Computed values

[PBE+U] MgCrF5 in C2/c: highest spin moment of any atom = 2.900 μ_B
[HSE06] La2FeMnO6 in Fm-3m: highest spin moment of any atom = 3.623 μ_B
[PBE+U] Cd2Cr4O9F2 in C2/m: highest spin moment of any atom = 2.840 μ_B
[PBE] TiNbO4 in I4_1md: highest spin moment of any atom = 0.333 μ_B
[PBE] Sr2ScMnO5F in Pmmm (remark: not the ground state): highest spin moment of any atom = 2.372 μ_B
[PBE] Y3Mn2Sn2 in Pbcm: highest spin moment of any atom = 3.080 μ_B
[mBJ] MnNiTi2O6 in R3, +3.38% shear strain between [11-20] and [0001]: highest spin moment of any atom = 4.498 μ_B
[PBE+U] ScBiNi2O6 in C2: highest spin moment of any atom = 1.770 μ_B
[r2SCAN] Fe3PbSeO8 in Fdd2: highest spin moment of any atom = 3.970 μ_B
[PBE] ZnCr2Se4 in Fd-3m: highest spin moment of any atom = 2.845 μ_B; vs experimental value: ordered moment 3 μB (for Cr, 4.2 K)
[PBE] IrCuF8 in Imm2, -0.75% axial strain in the [100] direction: highest spin moment of any atom = 1.182 μ_B
[PBEsol] Co3Sn2S2 in R-3m: highest spin moment of any atom = 0.317 μ_B; vs experimental value: ordered moment 0.32 μB (rhombohedral shandite-type, kagome Co layers, single crystal, for Co, 2 K, bulk magnetization)